DFT results

In the lab, GaN (P63mc) shows a volume of 11.52 Å³/atom (diffraction). At the LDA level, zinc-blende GaN in #216 shows a V/N of 12 A^3/atom.
At the PBE level, InGa2N3 in #44 shows a V/N of 13 A^3/atom.
At the PBEsol level, TiNb3O8 in #71 (-3% equibiaxial strain in (001)) shows a V/N of 11 A^3/atom.
At the PBE level, NiHgSi4 in #123 (at a pressure of 6 GPa) shows a V/N of 16 A^3/atom.
At the rVV10 level, MoReTe4 in P-6m2 (at 1 GPa) shows a V/N of 26 A^3/atom.
At the PET-MAD-S 1.6 (machine-learned potential) level, CdSnN2 in #160 shows a V/N of 16 A^3/atom.
According to PET-MAD-S 1.6 (machine-learned potential), GaBAs2 in #160 (at a pressure of 6 GPa) has a V/N of 17 A^3/atom.
According to PET-MAD-S 1.6+D3(BJ) (machine-learned potential), BiSbSeTe2 in #160 has a V/N of 32 A^3/atom.
At the r2SCAN level, CsCl-type CoSi shows a V/N of 11 A^3/atom.
At the PBE level, Pb2Hf2P3Cl3 in #187 shows a V/N of 23 A^3/atom.
At the PBE level, InGaPAs in #6 shows a V/N of 25 A^3/atom.
According to PBE, Zn2HfSnO6 in #146 (-0.8% equibiaxial strain in (11-20)) has a V/N of 12 A^3/atom.
According to LDA, CdZrO2Br2 in #99 (at a pressure of 2 GPa) has a V/N of 17 A^3/atom.
According to PBEsol+D3(BJ), GaInAsSb in #160 (+4.5% [0001] uniaxial strain) has a V/N of 28 A^3/atom.
Experiment gives unstrained ZnS (P63mc) a volume of 19.81 Å³/atom (diffraction). At the PET-MAD-S 1.6 (machine-learned potential) level, 18R-ZnS (+0.5% [0001] uniaxial strain) shows a V/N of 20 A^3/atom.
Experiment gives unstrained AlSb (F-43m) a volume of 28.86 Å³/atom (diffraction). According to LDA, AlSb (-3% equibiaxial strain in (001)) has a V/N of 28 A^3/atom.
At the PET-OMat-S (machine-learned potential) level, MgZn3O4 in P3m1 (+1% biaxial strain in the (0001) plane) shows a V/N of 12 A^3/atom.
According to r2SCAN+D3(BJ), CuPt-ordered GaP0.5As0.5 (-1.5% [0001] uniaxial strain) has a V/N of 21 A^3/atom.
At the PBEsol level, Pb3Ti2SnO9 in #6 shows a V/N of 13 A^3/atom.
Measurements on BaF2 (Fm-3m) find a volume of 19.86 Å³/atom (diffraction). At the SevenNet-0 (machine-learned potential) level, orthorhombic BaF2 in #62 shows a V/N of 19 A^3/atom.
According to r2SCAN, Ba2FeNbO6 in #225 has a V/N of 13 A^3/atom.
According to PET-OMat-S (machine-learned potential), CaMgH4 in #11 (-0.75% equibiaxial strain in (010)) has a V/N of 11 A^3/atom.
Measurements on BeO (P63mc) find a volume of 6.90 Å³/atom (diffraction). At the PBE+D3 level, wurtzite BeO in #186 shows a V/N of 7 A^3/atom.
Measurements on Fe (Im-3m) find a volume of 11.78 Å³/atom (diffraction). According to SevenNet-l3i5 (machine-learned potential), Fe in I4/mmm (remark: doubtful) has a V/N of 11 A^3/atom.
In the lab, unstrained Cu3TeS3Cl (R3m) shows a volume of 20.34 Å³/atom (293 K, diffraction). At the SevenNet-0 (machine-learned potential) level, Cu3TeS3Cl in #160 (-1.6% equibiaxial strain in (0001)) shows a V/N of 20 A^3/atom.
At the Stillinger-Weber (force field) level, Cd4Se2STe in #25 shows a V/N of 28 A^3/atom.
At the AM05 level, ordered Hf0.75Ti0.25N in #221 shows a V/N of 11 A^3/atom.
Experimentally, unstrained AlLaO3 (Pm-3m) has a volume of 11.11 Å³/atom (diffraction). According to LDA, cubic perovskite AlLaO3 (+1% [110] uniaxial strain) has a V/N of 11 A^3/atom.
At the PET-OMat-S (machine-learned potential) level, ZrNiSi2 in Pmn21 shows a V/N of 14 A^3/atom.
Experimentally, BN (F-43m) has a volume of 5.91 Å³/atom (diffraction). According to PBEsol, w-BN in #186 has a V/N of 6 A^3/atom.
Experimentally, unstrained MgSiO3 (Pbca) has a volume of 10.42 Å³/atom (diffraction). At the rigid-ion Morse (force field) level, high-temperature clinoenstatite (MgSiO3) in #15 (+1% [010] uniaxial strain) shows a V/N of 11 A^3/atom.
At the PBE level, InWO2 in #166 shows a V/N of 14 A^3/atom.